Formula	Space group	Case	Theory	Remark	Result	experiment
MnPtSb	P4$_2$/mmc, #131	-	SCAN	doubtful: it includes the strain energy of another functional's geometry	energy relative to the F-43m order 171.2 meV/atom	-
Ag$_5$CuSn$_2$	Pm, #6	ε_[100] = -3%, uniaxial	PBE	-	density of states within about 0.2 eV of the Fermi level 0.261 states/eV per atom; energy relative to the unstrained cell 3.675 meV/atom; uniaxial stress, positive in tension -1.886 GPa	-
GaY2BN4	Pm	-	PBE	-	volume 12.3 Å³ per atom	-
In	I4/mmm, #139	-	PBE	-	density of states within about 0.2 eV of the Fermi level 0.460 states/eV per atom; mean Fermi velocity 14.37 10⁵ m/s	-
NaVPO$_5$	C2/c, #15	non-spin-polarized	AM05	-	volume 10.9 Å³ per atom	NaVPO5 (P21/c): volume 11.10 Å³/atom (293 K, diffraction)
Rb$_6$Cl$_5$Br	Cmmm, #65	-	PBEsol	-	density 3.547 g/cm³; mean distance to the nearest neighbour 3.373 Å; lattice constant a 7.833 Å; lattice constant b 23.50 Å; lattice constant c 3.916 Å; mean distance from the Rb site to its first shell of neighbours 3.570 Å	-
AlBN$_2$	P-6m2, #187	-	vdW-DF-cx	-	calculated smallest direct gap 2.102 eV	-
Si3C2Ge	P3m1	at 0.5 GPa	GFN1-xTB (tight binding)	-	density of states within about 0.4 eV of the Fermi level 0.281 states/eV per atom	-
WC-type TaN	-	-	PBE	-	density of states at the Fermi level 0.033 states/eV per atom	-
Mg3ZnS4	Pm-3m	-	r2SCAN	-	volume 17.2 Å³ per atom	-
AsTaO4	Cmmm	-	PBE	-	calculated smallest direct gap 1.225 eV	-
MgMnTe$_2$	P-4m2, #115	ε_[001] = -1.2%, uniaxial	r2SCANh	-	calculated band gap 3.29 eV	-
Cu$_2$Co$_3$Ni$_3$	P-4m2, #115	-	PBEsol	-	net moment 0.82 μB per atom	-
CsGeClI$_2$	Pmm2, #25	-	optB88-vdW	-	volume 38.0 Å³ per atom	-
Ba$_3$FeVO$_7$	I4mm, #107	-	PBE+U	-	volume 14.7 Å³ per atom	-
anatase-type ZrO$_2$	I4$_1$/amd, #141	+3% (001) biaxial strain	rigid-ion Morse (force field)	-	energy relative to the unstrained cell 36.31 meV/atom; mean in-plane stress, positive in tension 13.07 GPa	-
ordered CdS$_{0.75}$Se$_{0.25}$	P3m1, #156	-1% (0001) biaxial strain	Stillinger-Weber (force field)	-	energy relative to the unstrained cell 2.114 meV/atom; mean in-plane stress, positive in tension -1.351 GPa	-
NiClI	-	atomically thin sheet, biaxial strain ε$_∥$ = +1%	r2SCAN	doubtful	electron affinity 5.41 eV	-
ordered AlP$_{0.5}$As$_{0.5}$	Cm, #8	(001) plane strained biaxially by +1.6%, remaining dimensions unchanged	HSE06@PBE	-	calculated band gap 2.18 eV	-
GeBi$_2$SeTe$_3$	-	atomically thin sheet	PBEsol	-	mean distance to the nearest neighbour 2.945 Å; height between the outermost atoms 10.86 Å; lattice constant a 4.210 Å; mean distance from the Bi site to its 6 nearest neighbours 3.080 Å	-
ordered SnS$_{0.5}$Se$_{0.5}$	-	atomically thin sheet	PBE	-	electron affinity 3.25 eV	-
GeF$_2$	P2$_1$2$_1$2$_1$, #19	-	rev-vdW-DF2	-	volume 15.7 Å³ per atom	volume 16.73 Å³/atom (diffraction)
ordered W$_{0.5}$Mo$_{0.5}$S$_2$	P-3m1, #164	-	GLLB-SC	doubtful	mean electron mass 0.69 electron masses	-
tetragonal ZrOS	P4/nmm, #129	ε_[110] = +3%, uniaxial	HSE06@PBE	-	calculated smallest direct gap 1.890 eV	-